1. Mn$_{23}$SbO$_{48}$ (space group Cmmm): r2SCAN+U (remark: the magnetic order is undecided) max. atomic moment 2.63 Bohr magnetons, magnetisation μ$_{0M}$ 0.05 T, abs(P(E$_{F}$)) 3 %, energy of the lowest non-ferromagnetic order relative to the ferromagnetic state -14 meV per magnetic atom
2. alpha-Cs$_{2}$MoO$_{4}$: r2SCAN+U heat of formation -2.21 eV per atom [lab value: formation enthalpy -1514 kJ/mol, or -2.242 eV/atom (298.15 K, solution calorimetry)]
3. CdIn2SnP4 (space group I-42m), temperature: 300: HSE06 highest principal lattice thermal conductivity at room temperature from the Peierls–Boltzmann equation with the HSE06 hybrid functional 31.46 W m-1 K-1, Tr(κ$_{L}$)/3 of the isotope-pure crystal at room temperature from the phonon Boltzmann equation with HSE06 32.28 W m-1 K-1, four-phonon scattering fraction for heat-carrying phonons at room temperature (BTE, HSE06) 16.7 %, phonon mean free path at 50% cumulative lattice thermal conductivity at room temperature (BTE, HSE06) 492.4 nm, lattice thermal conductivity along the a axis at room temperature from the Boltzmann transport equation with HSE06 30.79 W m-1 K-1, b-axis lattice thermal conductivity at room temperature (HSE06, phonon BTE) 30.79 W m-1 K-1
4. ZnBe4Se5 (space group Imm2), temperature: 300, grain: 20: Boltzmann equation in PET-MAD, on a structure that the potential relaxed and DFT didn't relative coherence contribution to the lattice thermal conductivity at room temperature (BTE, machine-learned potential) 0.52 %, proportion of heat-carrying phonon scattering due to 4-phonon interactions at room temperature (Peierls-Boltzmann equation, machine-learning force field) 5.7 %, phonon mean free path at 50% cumulative lattice thermal conductivity at room temperature (BTE, machine-learning potential) 161.9 nm, BTE-calculated a-axis lattice thermal conductivity κ$_{L}$ at room temperature using a machine learning potential (MLP) 37.50 W m-1 K-1, bb component of the lattice thermal conductivity tensor at room temperature (BTE with MLIP force constants) 22.03 W m-1 K-1, phonon thermal conductivity along the c axis at room temperature from the BTE with an ML potential 28.12 W m-1 K-1
5. KCu$_{4}$Te$_{2}$S (space group P4/mmm), (100)-oriented surface: PBEsol WF 4.80 eV
6. CsHf$_{3}$Sb$_{5}$ (space group P6/mmm): r2SCAN incompressibility 24 GPa
7. InGa3N4 (space group P-43m): r2SCAN incompressibility 179 GPa
8. rock-salt CaO (space group Fm-3m), (100) surface: r2SCAN E$_{surf}$ 0.79 J m-2 [lab value: CaO (Fm-3m): mean surface energy 1.37 J/m² (296 K, surface enthalpy from heat of dissolution of powder, heat of solution calorimetry)]
9. CaIn$_{2}$O$_{4}$ (space group Fd-3m), (331)-oriented surface: r2SCAN (remark: may be polar) E$_{surf}$ 1.44 J m-2
10. Ba$_{3}$ScN$_{3}$ (space group Cmce): r2SCAN density 5.69 g cm⁻³, cohesive energy 4.45 eV per atom
11. HgSe$_{2}$ (space group P3$_{1}$21), temperature: 600, bands: hse06, carriers: electrons, doping: 19: r2SCAN's bands fitted to HSE06's (with spin-orbit coupling) E$_{CBM}$ − E$_{VBM}$ of the bands used (HSE06+SOC) 1.65 eV
12. SiP (space group P-62c), carriers: electrons: HSE06 smallest vertical energy difference, up to 5 eV, between the electron band and the next band near the conduction band edge in HSE06 0.00 eV, limited conduction-band DOS effective mass from HSE06 1.44 m_e
13. Ti$_{2}$Pt$_{9}$Sn (space group P-3m1): r2SCAN magnetization M 0.00 μB per atom
14. Bi2SiO5 (space group Cmc21): HSE06 with spin-orbit coupling E$_{g}$^dir − E$_{g}$ (HSE06+SOC) 0.03 eV
15. Ag$_{4}$AsSe$_{4}$Cl (space group P4/n): r2SCAN theoretical energy band gap 0.69 eV
16. V$_{4}$Mo$_{2}$C$_{5}$ (space group C2/m): PBEsol magnetization M 0.00 μB per atom
17. Ni$_{2}$RhIr$_{2}$ (space group Cm): r2SCAN+rVV10 elastic shear modulus 153 GPa, modulus of elasticity in tension 394 GPa
18. Sc$_{2}$TaReC$_{4}$ (space group P6$_{3}$/mmc), spin-orbit: if heavy: Ziman's formula (on r2SCAN's electron-phonon coupling, with PBEsol's spin-orbit correction) phonon-limited temperature coefficient of resistivity α (300 K) 0.453 % per K
19. Zr$_{3}$Si$_{2}$ (space group P4/mbm), spin-orbit: if heavy: r2SCAN ρ$_{ph}$(300 K) along the best-conducting direction (r2SCAN, SOC-corrected where applicable) 31.50 micro-ohm cm, resistivity anisotropy ρ$_{max}$/ρ$_{min}$ (r2SCAN, with any spin-orbit correction) 1.15, Ziman resistivity ρ$_{e}$-ph at T = 77 K (r²SCAN plus SOC correction, if any) 4.19 micro-ohm cm, temperature coefficient of the phonon-limited resistivity at room temperature (r2SCAN, with any spin-orbit correction) 0.382 % per K, Drude relaxation time at room temperature (r2SCAN, with any spin-orbit correction) 11.2 fs, ω$_{p}$ (r2SCAN + SOC correction, if any) 3.55 eV
20. MnGaV2O8 (space group P-1): r2SCAN+U max. atomic moment 3.27 Bohr magnetons, magnetisation μ$_{0M}$ 0.00 T, energy of the lowest non-ferromagnetic order relative to the ferromagnetic state -5 meV per magnetic atom
21. Zr$_{4}$Ni$_{4}$GaGe$_{2}$As (space group I-42m), (001)-oriented surface, no spin: r2SCAN (remark: may be polar) E$_{surf}$ 2.11 J m-2
22. Hg5Zn7S12 (space group C2): r2SCANh total (electronic + ionic) dielectric constant 12.3
23. Co4Cr2O9 (space group P-3c1): r2SCAN volume 8.8 Å^3/atom
24. RbTlCr$_{2}$V$_{6}$O$_{16}$ (space group P1), temperature: 300: r2SCAN+U r2SCAN+U BTE 4ph share of heat-carrying phonon scattering at room temperature 7.9 %, thermal-conductivity-weighted median phonon mean free path Λ$_{50}$ at room temperature (Boltzmann transport, r2SCAN with Hubbard U) 4.4 nm